DFT results

MoSiC$_2$ (P$\bar{4}$m2) / DFT-PBEsol / DOS near E$_F$ (about ±0.2 eV) 0.669 states/eV per atom / mean carrier speed at the Fermi energy 3.931 10⁵ m/s / G$_{Hill}$ 65.87 GPa / aggregate Young's modulus Y (VRH) 179.5 GPa / elastic constant C$_{11}$ 337.7 GPa / elastic constant C$_{12}$ 113.7 GPa
body-centered cubic elemental sodium, -1% biaxial strain in the (110) plane / vdW-DF2 / DOS near E$_F$ (about ±0.2 eV) 0.422 states/eV per atom / mean carrier speed at the Fermi energy 11.53 10⁵ m/s / direction-averaged ω$_p$ 6.289 eV / bulk resistivity × MFP, directional mean 13.72 10⁻¹⁶ Ω m² / strain energy per atom 0.089 meV atom⁻¹ / mean in-plane stress σ$_∥$ (positive = tensile) -0.117 GPa [experiment: unstrained Na (Im-3m): plasma energy 5.7 eV (by fitting optical data)]